DFT results

ScInO [R-3m]; MACE-MPA-0 (machine-learned potential); volume: 18.6 A^3/atom
AgPtCuAl5 [Cmcm, #63]; r2SCAN meta-GGA; volume: 15.0 A^3/atom
RhNbO4 [I41md]; r2SCAN meta-GGA; volume: 11.2 A^3/atom
Hf2RePt [Cmmm]; HSEsol; volume: 17.4 A^3/atom
Ca2RuH6 [Fm-3m]; MACE-MPA-0 (machine-learned potential); volume: 10.5 A^3/atom
Ga2TeSe4 [I4/m, #87]; GGA-PBEsol; volume: 25.2 A^3/atom
Pb4Sn4SeS5Te2 [Fmm2, #42]; GGA-PBEsol; volume: 27.2 A^3/atom
Y4Ag3Zn [P4/mmm, #123]; PET-OMat-S (machine-learned potential); volume: 23.8 A^3/atom
Hf2InAl [P4/mmm]; r2SCAN+rVV10+SOC; volume: 19.7 A^3/atom
CoPd2Ni4 [R3m]; EAM (force field); volume: 12.3 A^3/atom
HfZr5Sn2Ge [Amm2, #38]; r2SCAN meta-GGA; volume: 21.9 A^3/atom
KAgReBrCl5 [P1, #1]; r2SCAN meta-GGA; volume: 29.2 A^3/atom
Cs2TeI4 [I4/mmm, #139]; GGA-PBEsol; volume: 50.5 A^3/atom
Ti2Ta2C3 [P-1, #2]; GGA-PBEsol; volume: 11.8 A^3/atom
SrLaGe4 [I-4m2, #119]; PET-OMAD-S (machine-learned potential); volume: 23.9 A^3/atom
NaCl-type KBr; PET-OMat-S (machine-learned potential); volume: 37.8 A^3/atom [lab value: volume = 35.94 Å³/atom (diffraction)]